DFT results

| formula | symmetry | system | theory | remark | result | measured |
|---|---|---|---|---|---|---|
| B1 AgF | - | ε = +2.4% along [001], all other strain components zero | PET-MAD-S 1.6 (machine-learned potential) | - | strain energy per atom 2.561 meV per atom; axial stress under uniaxial loading (tensile positive) 2.099 GPa | - |
| Ta₂VC₃ | Immm | (100) in-plane biaxial strain of -1.2% | PBEsol | - | mean atomic volume 10.2 Å³ per atom | - |
| Mn₃SnC | R3̄m | - | PBE | - | mean density of states in a window of roughly ±0.4 eV centred on EF 0.795 states/eV per atom; maximum site-projected spin moment 1.534 Bohr magnetons | Mn3SnC (cubic antiperovskite, Pm-3m): ordered moment = 2.4 μB (powder, for Mn, neutron diffraction) |
| Zr₂TiO₆ | P3̄m1 | - | PET-MAD-S 1.6+D3(BJ) (machine-learned potential) | - | mean atomic volume 10.3 Å³ per atom | - |
| Zn₅Ga | P6̄m2 | - | PBEsol | - | mean atomic volume 14.7 Å³ per atom | - |
| InGaAlSb3 | Imm2 | +0.5% uniaxial strain along [001] | PET-MAD-S 1.6 (machine-learned potential) | - | lowest optical-branch frequency at the BZ center (negative for an imaginary mode) 46.99 1/cm | - |
| LiMg₆GaO₈ | P4/mmm | - | PBEsol | - | theoretical energy gap 2.63 eV | - |
| WSe2 | - | sheet | r2SCAN | - | valence band maximum below the vacuum level 5.34 eV | - |
| Al₂B₂N₃As | P3m1 | - | PBE+D3(BJ) | - | mean density of states in a window of roughly ±0.2 eV centred on EF 0.077 states/eV per atom | - |
| MnP-type NiGe | - | - | r2SCAN | doubtful: it includes the strain energy of another functional's geometry | formation energy -0.27 eV atom⁻¹ | - |
| Rb₂SrPbBr₆ | P2₁/c | - | r2SCANh | - | theoretical energy gap 3.57 eV | - |
| α-CsSnI₃ | - | - | HSE06 | - | theoretical energy gap 0.85 eV | - |
| TiSn₂S₂Se₄ | P3m1 | -2% [112̄0] uniaxial strain | LDA | - | mean atomic volume 22.0 Å³ per atom | - |
| CsCl-type IrAl | - | - | BLYP | doubtful: it includes the strain energy of another functional's geometry | formation energy -0.93 eV atom⁻¹ | formation enthalpy = -0.9613 eV/atom (powder, direct synthesis calorimetry) |
| Ca₂AlNbO₆ | P4/mmm | - | PBE | doubtful | CBM effective mass 0.41 m₀ | - |
| TiNbAl₆ | P4/mmm | - | r2SCAN | - | D(EF) 0.258 states/eV per atom | - |
| CsCl-type RuSi | - | (001) in-plane biaxial strain of +2% | PET-OMat-S (machine-learned potential) | without LO-TO splitting | highest Γ-point phonon frequency 205 1/cm | - |
| Sc7InN8 | P2/m | +3% biaxial strain in the (001) plane, other dimensions held | PBE | - | hole effective mass (harmonic mean over directions) 0.429 m₀; strain energy per atom 29.67 meV per atom; mean biaxial stress (tension positive) 12.94 GPa | - |
| Mg₂SnSiN₄ | I4̄ | - | LAK | - | theoretical energy gap 3.00 eV | - |
| pyrite-type SnO₂ | Pa3̄ | - | PBE0@PBE | - | theoretical minimum direct band gap 2.673 eV | SnO2 (P42/mnm): band gap = 3.59 eV |
| Sc₂AlN₃ | C2/c | - | LDA | - | hole effective mass (harmonic mean over directions) 0.402 m₀ | - |
| CsTe₂O₆ | R3̄m | - | MACE-MPA-0 (machine-learned potential) | doubtful | bulk elastic modulus 108 GPa | - |
| La₂Mn₂GeO₉ | C2/m | - | PBE+U | - | formation energy -2.70 eV atom⁻¹ | - |
| hcp Zn | P63/mmc | - | PBEsol | - | mean atomic volume 14.1 Å³ per atom | volume = 15.21 Å³/atom (diffraction) |
| NaNbN₂ | R3̄m | ε = +2% along [11̄00], all other strain components zero | optB88-vdW | - | strain energy per atom 5.733 meV per atom; axial stress under uniaxial loading (tensile positive) 7.456 GPa | - |
| Rh₆PbGe | P6̄m2 | - | PBE | - | a-axis length 5.628 Å; c-axis lattice parameter 4.454 Å; density 12.19 g/cm³; mean nearest-neighbour (NN) spacing 2.732 Å; minimum first-shell coordination distance d_min of Rh 2.695 Å; longest Rh–X distance (X = first-shell neighbor) 2.933 Å | - |
| InGaAl₂P₄ | Pmm2 | - | MACE-MPA-0+D3(BJ) (machine-learned potential) | - | formation energy -0.43 eV atom⁻¹ | - |
| spinel Y₂CdS₄ | - | (001) in-plane biaxial strain of -0.5% | PET-OMAD-S (machine-learned potential) | - | mean atomic volume 24.5 Å³ per atom | - |
| In₄Ga₂P₃As₃ | Cm | - | PBEsol | - | mean atomic volume 24.8 Å³ per atom | - |
| Al₃GaP₄ | Cm | ε = +3.6% along [010], all other strain components zero | PBEsol | - | strain energy per atom 11.91 meV per atom; axial stress under uniaxial loading (tensile positive) 5.130 GPa | - |
| Ir₂PtCoSi₄ | Pm | - | rSCAN | doubtful: it includes the strain energy of another functional's geometry | formation energy -0.65 eV atom⁻¹ | - |
| Ba₃SrSn₂O₈ | Amm2 | - | PBE | - | theoretical minimum direct band gap 2.807 eV | - |